Simulation summary

PBEsol predicts that ZrRu2SiGe [I4mm] has a volume of 15.8 Å³ per atom.

PET-MAD-S 1.6 (machine-learned potential) gives CaPdCuGa2 [I-4m2] a volume of 18.2 Å³ per atom.

r²SCAN+rVV10 predicts that Co6ZnCd2Si3 [Cmmm] has a volume of 11.8 Å³ per atom.

PET-MAD-S 1.6 (machine-learned potential) gives Nb2WCN2 [P-6m2] a volume of 10.9 Å³ per atom.

HSE06 gives Y2LuScO6 [P21/c] a volume of 12.9 Å³ per atom.

r²SCAN+rVV10 gives TiMn2S6 [C2/m] a volume of 19.0 Å³ per atom.

r²SCAN+D4 gives LiTlCl4 [C2/m] a volume of 24.3 Å³ per atom.

PET-OMAD-S (machine-learned potential) predicts that SrAuP [P213] has a volume of 23.4 Å³ per atom.

r²SCAN gives HfZr5GaBi2 [Amm2] a volume of 22.7 Å³ per atom.

PBEsol predicts that Lu4S5O3 [Cm] has a volume of 18.4 Å³ per atom.

Experimentally, YbPt3 (Pm-3m) has a volume of 16.67 Å³/atom (diffraction). PBEsol gives YbPt3 [Pm-3m] a volume of 16.5 Å³ per atom.

HSE06 gives MnPt5 [C2/m] (remark: not the ground state; doubtful) a volume of 15.2 Å³ per atom.

r²SCAN predicts that BaSnGe [P2/c] has a volume of 32.0 Å³ per atom.

optPBE-vdW gives ScSbTe [Pnma] a volume of 26.1 Å³ per atom.

In the lab, Ba2BiSbO6 (R-3) shows a volume of 15.66 Å³/atom (diffraction). HSE06 predicts that rhombohedral double perovskite Ba2BiSbO6 has a volume of 15.6 Å³ per atom.

PBEsol gives Ni2SnSb [Pbcm] a volume of 16.7 Å³ per atom.

PBEsol gives Sc10BC [C2/m] a volume of 21.1 Å³ per atom.

r²SCAN gives Sc3Hf2ZrRu3Ir3 [Imm2] a volume of 16.8 Å³ per atom.

PET-OMAD-S (machine-learned potential) gives In2AlBSb4 [Cm] a volume of 28.4 Å³ per atom.

In the lab, Ca (Fm-3m) shows a volume of 43.63 Å³/atom (299 K, diffraction). PBEsol predicts that hcp Ca [P63/mmc] has a volume of 40.7 Å³ per atom.

PBEsol predicts that Nb2MoWPt2Al10 [Fmm2] has a volume of 15.2 Å³ per atom.

PBEsol predicts that Rh3Pt [I4/mmm] (remark: doubtful: it relaxed to a cell whose proportions differ from the given one's by over 8%) has a volume of 13.9 Å³ per atom.

PBEsol predicts that RbPbTlBr6 [P312] has a volume of 39.4 Å³ per atom.

r²SCAN predicts that IrNiSn4 [P4/mmm] has a volume of 20.7 Å³ per atom.

r²SCAN predicts that Ti2Co3IrPt2 [C2/m] (remark: doubtful) has a volume of 13.5 Å³ per atom.

PBEsol predicts that MgZnPbMnO6 [R3] has a volume of 10.8 Å³ per atom.

EAM (force field) gives TaWMo2 [Immm] a volume of 16.2 Å³ per atom.

r²SCAN gives HfAu [Pmma] a volume of 19.1 Å³ per atom.

In the lab, TiO2 (P42/mnm) shows a volume of 10.38 Å³/atom (diffraction). PBEsol gives columbite TiO2 a volume of 10.2 Å³ per atom.

r²SCAN predicts that Cs2PdH4 [I4/mmm] has a volume of 24.8 Å³ per atom.

r²SCAN predicts that MgZn5Se6 [P-62m] has a volume of 23.1 Å³ per atom.

PBEsol predicts that MgTaNi2 [P4/mmm] has a volume of 14.6 Å³ per atom.